Calculated properties

DFT-r2SCAN predicts that Cd₂Sn₂GeTe₃Se₂ (R3m) has a theoretical density of 5.84 g/cm^3, a signed distance to the hull of all other phases (positive above) of 42 meV/atom and a cohesive energy Ec of 2.82 eV atom⁻¹.

r2SCAN+rVV10 gives the (10-12) surface of BaAgP (P63/mmc) a VBM depth below vacuum of 3.09 eV.

DFT-r2SCAN predicts that the Mn-Bi compound MnBi (P6₃/mmc) has an atomic volume of 24.6 Å^3/atom.

AMSET without the carriers' screening of phonons (r2SCAN's bands fitted to HSE06's, with spin-orbit coupling) gives Ag₂AuGe₂Si₃P₆ (Cm) a p-type Seebeck coefficient S (10¹⁹ cm⁻³, 900 K, AMSET) of 482 μV/K, a Fröhlich scattering rate for holes in the pristine material at 900 K of 46.4 per ps and a relative contribution of polar optical phonons to hole scattering in the pure crystal at 900 K of 76 %.

DFT-r2SCAN gives Nb₅C₄N (R3m) a magnetic moment per atom of 0.00 μ_B/atom.

DFT-r2SCAN gives the (301) surface plane of iron nickel arsenide FeNiAs₆ (Pn3̄) (ISPIN = 1) a workfunction of 4.83 eV.

r2SCAN+rVV10 gives Zn₂AlPSe₂ (Cmc2₁) a modulus of rigidity of 35 GPa and a modulus of elasticity in tension of 90 GPa.

DFT-HSE06 predicts that LiMgCdInTe₄ (I4̄) has a theoretical bandgap energy of 2.31 eV.

the Boltzmann equation for a metal (on r2SCAN's electron-phonon coupling, with PBEsol's spin-orbit correction) predicts that the barium tantalum oxide Ba₂TaO₄ (I4/mmm) has an electron MFP at 300 K of 6.3 nm, an intrinsic (phonon-limited) resistivity ρ at 300 K of 40.43 micro-ohm cm, a r2SCAN resistivity of a square wire of width 8 nm at 300 K, including any spin-orbit correction of 51.9 micro-ohm cm, an electron transport relaxation time τtr at 300 K (Drude model, r2SCAN, incl. any SOC correction) of 11.9 fs, a resistivity anisotropy ρ_max/ρ_min (r2SCAN, with any spin-orbit correction) of 2.63 and a phonon-limited resistivity at 300 K along the most conductive direction (r2SCAN, with any spin-orbit correction) of 32.09 micro-ohm cm.

G0W0 from r2SCAN, before the exciton predicts that the gallium molybdenum nitride Ga₂MoN₄ (R3̄) has a one-shot GW bandgap before subtracting the exciton binding energy of 3.11 eV.

r2SCAN, from the optical spectrum gives the Li-Sc-Zn-Al compound Li₄ScZn₁₂Al₁₂ (I4̄3m) a Drude plasma frequency of 3.86 eV.

r2SCAN+U gives the tin vanadium oxide SnV₄O₉ (P4/n) a theoretical direct gap Eg^dir of 2.14 eV.

r2SCANh, of the electrons alone, at long wavelengths gives PbLaGaTiO₆ (R3) a birefringence magnitude of 0.018 and a refractive index n of 2.343.

DFT-HSE06 gives Cu₄Ge₁₁Te₁₃ (Cm) a theoretical bandgap energy of 0.90 eV.

DFT-r2SCAN gives the terbium hafnium oxide Tb₂Hf₂O₇ (Fd3̄m) a formation energy of -3.85 eV atom⁻¹.

Meep, on r2SCAN with the gap of HSE06 gives the scandium niobium oxide ScNb₃O₆ (P6₃22) a WGP extinction ratio at 365 nm of 21.0 dB and a wire-grid transmittance T at λ = 365 nm of 70 %.

r2SCAN+rVV10 gives the magnesium cadmium selenide Mg₃Cd₅Se₁₆ (R3̄) a K0 of 59 GPa.

phonons alone in r2SCAN, at 300 K predicts that the molybdenum hydride MoH₂ (Fm3̄m) has an electronic mean free path ℓ at T = 300 K calculated with r²SCAN of 2.8 nm.

DFT-r2SCAN gives HfSnO4 (P21212) a magnetic moment per atom of 0.00 μ_B/atom.

r2SCAN+D4 gives 1T-ZrTe₂ (wavelength: 705, thickness: 10) (remark: only rough, in a semimetal) a ratio of the two largest principal plasma energies (smaller/larger) of 1.

DFT-HSE06 gives LaGeSbO₆ (P312) a theoretical direct gap Eg^dir of 5.80 eV, a theoretical density of 6.00 g/cm^3 and a signed distance to the hull of all other phases (positive above) of -42 meV/atom.

HSEsol predicts that Cs₂I₃O₈(IO₃) (P2₁) has a theoretical direct gap Eg^dir of 4.30 eV, a theoretical band gap including spin-orbit coupling of 4.22 eV, a theoretical density of 5.09 g/cm^3 and a signed distance to the hull of all other phases (positive above) of -22 meV/atom.

DFT-r2SCAN predicts that the (12-32) surface of La3Th4N7 (R3) has a surface energy σ of 1.06 J/m^2.

DFT-r2SCAN gives B8 AlP an atomic volume of 16.0 Å^3/atom.

DFT-r2SCAN gives the magnesium tantalum niobium oxide MgTaNb₂O₃ (P4/mmm) a magnetic moment per atom of 0.00 μ_B/atom.

DFT-r2SCAN predicts that the (311) surface plane of Gd-Mn-Cu compound GdMnCu₄ (F4̄3m) has a surface energy σ of 1.44 J/m^2.

revTPSS predicts that full-Heusler Mn₂TiAl has a maximum local magnetic moment of 1.79 μB, a saturation magnetisation μ_0M_s of 0.68 T, an absolute spin polarisation at the Fermi level of 89 % and an energy gain of the FM state over the most stable alternative spin configuration of 118 meV per magnetic atom.

DFT-r2SCAN gives the Fe-Co compound Fe₂Co (Cmcm) a modulus of rigidity of 107 GPa and a modulus of elasticity in tension of 271 GPa.

r2SCAN+U predicts that MgBeTi2V2O8 (Cmc21) has a magnetic moment per atom of 0.00 μ_B/atom.

When CuBS2 (I-42d) is measured, the optical gap is 3.61 eV (at an unstated temperature, by diffuse reflectance, on a powder). DFT-HSE06 predicts that CuBS₂ (Pna2₁) has a theoretical bandgap energy of 3.30 eV.

r2SCAN+rVV10, for the best-conducting or the mean polarisation gives InGaHf₃N₃SeCl (P3̄) (wavelength: 633, thickness: 10) a lowest plasmon resonance energy (max-conductivity or avg. polarization) of 2.64 eV.

DFT-r2SCAN gives wurtzite LaN(112̄0) surface a surface energy σ of 0.83 J/m^2.